LDA predicts that Al₂B₃N₅ [I4̄m2] (-1% biaxial strain in the (100) plane) has a calculated E_g^dir of 3.096 eV. r²SCAN predicts that Ga₂In₃AsP₄ [R3m] has a lowest zone-centre optic mode frequency (negative when imaginary) of 39.69 cm-1, a κ_l,avg (300 K) of 21.64 W/(m·K), a κ_L perpendicular to c at 300 K of 24.23 W/(m·K) and a mean κ_lat of the monoisotopic crystal at T = 300 K of 21.89 W/(m·K). r²SCAN gives In₄NiCoCa₂ [Amm2] (remark: doubtful: a missing or small moment may come from starting with too little spin, or none; without LO-TO splitting) a highest optical phonon frequency at Γ of 192 cm-1. HSE06 gives MoNb₂Ti [F4̄3m] a bulk modulus B of 184 GPa. In experiments on Mg0.5Zn0.5O (alloy, P63mc), the band gap is 4.5 eV (film). HSE06@PBE predicts that ordered Mg₀.₅Zn₀.₅O [P6̄m2] (at 3 GPa) has a calculated energy band gap of 3.07 eV. r²SCAN gives Ru₄WTa [Cmmm] a ΔH_f of 0.08 eV atom⁻¹. r2SCAN+D3(BJ)-ATM gives TiHfSi₂O₈ [C222] (-0.75% uniaxial strain along [010]) a cell volume per atom of 10.5 Å³/atom. GGA-PBEsol gives FeK₂GeTe₄ [I4̄2m] (-0.5% uniaxial strain along [001]) a cell volume per atom of 30.9 Å³/atom. LDA gives TaAlCa₂O₆ [Fm3̄m] a conduction-band effective mass of 0.66 m₀. HSE06 predicts that PTe [I4/mmm] has a cell volume per atom of 24.9 Å³/atom. MACE-MPA-0 (machine-learned potential) predicts that Nb₂Zr₂CO₃ [Cmmm] (remark: doubtful: it relaxed to a cell whose proportions differ from the given one's by over 8%) has a modulus of rigidity (Hill average) of 53.06 GPa, a Young's modulus (Voigt–Reuss–Hill average) of 146.8 GPa, a ν_VRH of 0.383, an isotropic aggregate V_P of 6.151 km s⁻¹, an isotropic aggregate V_S of 2.679 km s⁻¹ and an elastic Debye temperature θ_D of 393.2 K. LDA predicts that CsZnInBr4Cl2 [C2] has a conduction-band effective mass of 0.52 m₀. SevenNet-l3i5+D3(BJ) (machine-learned potential) gives RuLuNaH₆ [F4̄3m] (+4.5% shear strain between [110] and [001]) a strain energy per atom of 1.511 meV/atom and a stress in shear of 1.219 GPa. GGA-PBEsol gives HfZrMoCo [P4mm] a ΔH_f of -0.18 eV atom⁻¹. PET-OMat-S (machine-learned potential) predicts that Cu₂PtMn [I4/mmm] (remark: without LO-TO splitting) has a highest optical phonon frequency at Γ of 228 cm-1. HSE06 gives ordered Hg₀.₈Zn₀.₂S [I4̄m2] (+1% uniaxial strain along [100], other dimensions held) a calculated energy band gap of 0.73 eV.